Calculated properties

We ran r²SCAN on orthorhombic FeNiBe₃ [No. 63] (nonmagnetic calculation) and found that its E_f is -0.13 eV per atom. When tetragonal BaScO₂F [No. 123] is calculated with r²SCAN, the net magnetic moment μ is 0.00 μB per atom. When BaB2S4 [P4/nbm] is calculated with r²SCAN, the E_f is -1.12 eV per atom. We ran HSE06 on monoclinic CsAlSe₂ [No. 15] and found that its calculated band gap is 3.77 eV. We ran HSE06 on hexagonal LaTeF [No. 194] and found that its calculated minimum direct band gap is 1.62 eV. When tetragonal LiMnAs [No. 129] is calculated with r²SCAN, the largest local moment is 3.80 μB, the magnetisation μ0M is 0.00 T and the energy of the lowest non-ferromagnetic order relative to the ferromagnetic state is -492.8 meV per magnetic atom. In the lab, LiMnAs (P4/nmm) shows an ordered moment of 3.72 μB (tetragonal, antiferromagnetic, for Mn, 1.6 K, neutron powder diffraction). We ran r²SCAN, of the electrons alone, at long wavelengths on cubic Ba₂ZrTiO₆ [No. 225] and found that its index of refraction (n) is 2.265 and its birefringence Δn is 0.000. We ran r²SCAN on trigonal ThZr(CN₂)N₂ [No. 164] and found that its volumetric mass density is 6.37 g/cm³, its E_hull (compound itself excluded from the hull) is 16 meV/atom and its cohesive energy per atom is 6.77 eV per atom. We ran r²SCAN+rVV10 on rhombohedral TlNbO₃ [No. 160] and found that its net magnetic moment μ is 0.00 μB per atom. When hexagonal CaB₃C₃ [No. 189] is calculated with r²SCAN+rVV10, from the optical spectrum, the Drude plasma frequency is 4.50 eV. When Ba2TaS4 [I4/mmm] is calculated with r²SCAN+rVV10, the cell volume per atom is 25.7 Å³/atom. When orthorhombic Tc₃SnAs₆ [No. 64] is calculated with r²SCAN+rVV10, the net magnetic moment μ is 0.00 μB per atom.